Simulation summary

Formula  Symmetry  Case  Theory  Remark  Result  observed
germanium selenide  -  two-dimensional crystal  HSE06@PBE  -  theoretical band gap 2.97 eV  -
CuH₄VO₄  P1̄, no. 2  -  rVV10  doubtful  lattice constant b 5.262 Å; lattice constant c 6.438 Å  -
GeBiSb₃Se₇  P3m1, no. 156  -  DFT-LDA  -  volume 24.9 Å³ per atom  -
ScTaC₂  R3̄m, no. 166  -  PET-OMAD-S (machine-learned potential)  -  shear modulus (Hill average) 169.2 GPa; Young's modulus (Hill average) 406.0 GPa; elastic constant C11 455.4 GPa; elastic constant C12 105.7 GPa; elastic constant C13 121.5 GPa; elastic constant C33 419.6 GPa  -
wurtzite MgTe  P63mc  +2.4% uniaxial strain along [0001]  HSE06@PBE  -  theoretical band gap 3.00 eV  unstrained MgTe (β, wurtzite, P63mc): band gap 3.49 eV (direct)
Zn4Te3Se  P-43m  -  revTPSS  -  volume 26.8 Å³ per atom  -
rhombohedral double perovskite Ba₂BiTaO₆  -  -1% [0001] uniaxial strain  GGA-PBEsol  -  lattice constant a 6.105 Å; lattice constant c 14.50 Å; density 8.093 g/cm³; mean distance to the nearest neighbour 2.173 Å; shortest distance from O to its first shell of neighbours 1.995 Å; longest distance from O to its first shell of neighbours 1.995 Å  -
Ta₃AlC₂ MAX phase  -  (101̄0) plane strained biaxially by +1.2%  r2SCAN meta-GGA  -  volume 13.4 Å³ per atom  unstrained Ta3AlC2 (P63/mmc): volume 13.32 Å³/atom (293 K, diffraction)
Li2TlAl  Fm-3m  -  r2SCAN+rVV10  -  theoretical band gap 0.00 eV  -
cassiterite (tin dioxide)  -  (001) plane strained biaxially by -1%  HSEsol  -  theoretical band gap 2.35 eV  unstrained SnO2 (rutile, P42/mnm): band gap 3.54 eV (298 K, direct)
Ga3P2As  P-4m2  -  GFN1-xTB (tight binding)  -  volume 23.0 Å³ per atom  -
In3Al2GaSe6  -  sheet  r2SCAN meta-GGA  doubtful  electron affinity 4.39 eV  -
TiF₂Br₂  Cmmm, no. 65  (010) plane strained biaxially by -1%  PET-OMAD-S+D3(BJ) (machine-learned potential)  -  volume 22.8 Å³ per atom  -
CuSbF₄  R3̄m, no. 166  -  HSE03  -  theoretical band gap 2.37 eV  -
GeSi₇  Pmm2, no. 25  at 2 GPa  DFT-LDA  -  volume 19.4 Å³ per atom  -
GaAlNP  Pmm2, no. 25  -  rVV10  doubtful  density of states within about 0.2 eV of the Fermi level 0.033 states/eV per atom  -
chalcopyrite cadmium germanium phosphide  -  -  PBE+U  -  theoretical smallest direct gap 0.600 eV  band gap 1.72 eV (chalcopyrite, 298 K, direct)
FePtNi6  Pmm2  +0.5% biaxial strain in the (001) plane  PET-OMat-S (machine-learned potential)  -  energy relative to the unstrained cell 0.582 meV/atom; mean in-plane stress, positive in tension 1.599 GPa  -
strontium selenide  Fm3̄m, no. 225  in the SrS lattice  PBE0@PBE  -  theoretical band gap 3.58 eV  unstrained SrSe (NaCl type, Fm-3m): band gap 3.81 eV (single crystal, 2 K, indirect, X conduction band to Gamma valence band)
W₃Mo  P2/m, no. 10  under uniaxial strain of +1.5% in the [100] direction, other dimensions fixed  WC  -  density of states within about 0.2 eV of the Fermi level 0.498 states/eV per atom  -
Y₂AlGaN₄  Pm, no. 6  -  GGA-PBE  -  density 4.631 g/cm³; mean distance to the nearest neighbour 2.016 Å; lattice constant a 6.555 Å; lattice constant b 3.496 Å; lattice constant c 10.34 Å; β of the conventional cell 90.13 °  -
Ge₃Si₁₃  Cm, no. 8  (001) plane strained biaxially by -1.6%  PET-OMAD-S (machine-learned potential)  -  volume 20.1 Å³ per atom  -
HfSiC2  P63mc  -  MACE-MPA-0 (machine-learned potential)  doubtful: it relaxed to a cell whose proportions differ from the given one's by over 8%  shear modulus (Hill average) 49.77 GPa; Young's modulus (Hill average) 134.8 GPa; elastic constant C11 250.6 GPa; elastic constant C12 161.1 GPa; elastic constant C13 95.87 GPa; elastic constant C33 207.8 GPa  -
MoSiC2  P63mc  at 5 GPa  rev-vdW-DF2  -  density of states within about 0.2 eV of the Fermi level 0.420 states/eV per atom  -